First-principles data

Crystal  Symmetry  Case  experiment  Method  Remark  Result
orthorhombic ordered PbHf₀.₅Ti₀.₅O₃  Pmm2  -  -  DFT (PBE)  -  unit-cell edge length a 4.047 Å; cell length b 7.999 Å; lattice constant c 4.307 Å; ρ 8.775 g/cm3; average nearest-neighbor distance ⟨dNN⟩ 2.050 Å
SbSBr  Pnma  +1% biaxial strain in the (010) plane  -  PBE+D3(BJ)  -  distance from Sb to its farthest first-shell neighbor 2.941 Å; strain along the (010) plane normal -0.403 %
rhombohedral Li₂ZrMoO₆  R3  -  -  SCAN  doubtful  conduction-band effective mass 1.63 m_0
Ba2Mn3As2O2  I-4m2  -  -  DFT (PBEsol)  -  computed band gap 0.00 eV
monoclinic GeSi₂N₄  Pm  uniaxial [001] strain of -1%  -  r2SCAN+D3(BJ)  -  computed band gap 3.95 eV
hexagonal ordered NbGe₀.₅Sn₀.₅  P-6m2  -  -  DFT (PBE)  -  mean density of states in a window of roughly ±0.2 eV centred on EF 0.862 states/eV per atom
HfPtSi  F-43m  -  -  GW (G0W0@PBE)  -  computed band gap 1.72 eV
trigonal ordered Ga₀.₈₇₅Al₀.₁₂₅P  P3m1  -  -  GFN1-xTB (tight binding)  -  V/N 22.4 Å³ per atom
cubic strontium difluoride  Fm-3m  -  -  DFT (r2SCAN)  -  computed band gap 7.59 eV
trigonal LiBSe₂  P3m1  under biaxial strain of +3% in the (0001) plane, other dimensions fixed  -  revPBE+D3(BJ)  without LO-TO splitting  highest-frequency Γ mode without LO–TO splitting 761 cm-1
TaVO5  Cm  -  -  DFT (PBE)  -  ρ 5.532 g/cm3; average nearest-neighbor distance ⟨dNN⟩ 1.795 Å; unit-cell edge length a 12.48 Å; cell length b 3.777 Å; lattice constant c 3.973 Å; conventional-cell β 90.68 degrees
SnSb2O4  R-3m  -  -  PBE+D3(BJ)  -  unit-cell edge length a 3.537 Å; lattice constant c 30.88 Å; ρ 6.345 g/cm3; average nearest-neighbor distance ⟨dNN⟩ 2.336 Å; shortest O–X distance (X in the first shell) 2.217 Å; distance from O to its farthest first-shell neighbor 2.592 Å
33R-carborundum  R3m  uniaxial [1-100] strain of +1%  unstrained SiC (P3m1): volume 10.34 Å³/atom (diffraction)  DFT (PBE)  -  V/N 10.6 Å³ per atom
RbBe3NiF9  P-6c2  -  -  DFT (r2SCAN)  -  magnetic moment 0.14 μB per atom
tetragonal ordered K₀.₅Na₀.₅MgAs  P4mm  +1.5% equibiaxial strain in (100)  -  DFT (PBEsol)  -  conduction-band effective mass 0.12 m_0
molybdenum(IV) telluride  -  two-dimensional crystal  -  DFT (LDA)  -  valence band maximum below the vacuum level 5.15 eV